| crystal | space group | system | method | volume per atom [Å3/atom] | lab value |
|---|---|---|---|---|---|
| ordered Ba0.5Sr0.5TiO3 | I4mm, No. 107 | - | GGA-PBE | 12.9 | - |
| NbZrCN | R3m | - | MACE-MPA-0 (machine-learned potential) | 11.8 | - |
| V5MoN6 | P-6m2 | - | r2SCAN meta-GGA | 8.8 | - |
| ordered Ge0.75Sn0.25 | R3m, No. 160 | -3% strain applied along the [11-20] axis | GFN1-xTB (tight binding) | 25.9 | - |
| VMo4 | Fmmm, No. 69 | -4.5% strain applied along the [100] axis | PET-OMAD-S (machine-learned potential) | 14.6 | - |
| zinc-blende hafnium carbide | - | - | SevenNet-0 (machine-learned potential) | 16.0 | - |
| LiZrAu2 | Fm-3m, No. 225 | P = 2 GPa | r2SCAN meta-GGA | 17.5 | - |
| PtCoCuAl | Pmmm, No. 47 | P = 9 GPa | CHGNet 0.3.0 (machine-learned potential) | 12.4 | - |
| AgPt2YO4 | I4/mmm, No. 139 | - | GGA-PBEsol | 12.9 | - |
| Sr2ZrPbO6 | P4/mmm | - | DFT-LDA | 14.3 | - |
| ordered GaTe0.5Se0.5 | P-6m2, No. 187 | ordered P-6m2 structure with 30% unlike-atom pairs | PBE+D3(BJ) | 27.3 | - |
| bcc lanthanum | - | - | PET-OMAD-S (machine-learned potential) | 33.5 | La (Fm-3m): volume 37.30 Å³/atom (diffraction) |
| ordered VSnS3.5Se0.5 | P3m1, No. 156 | - | PBE+D3(BJ) | 19.9 | - |
| ordered InP0.5As0.5 | P-4m2, No. 115 | - | PBEsol+D3 | 26.8 | - |
| HfNbN2 | P-6m2 | - | GGA-PBE | 11.2 | - |
| CaCdSn2O6 | R3, No. 146 | - | GGA-PBE | 13.8 | - |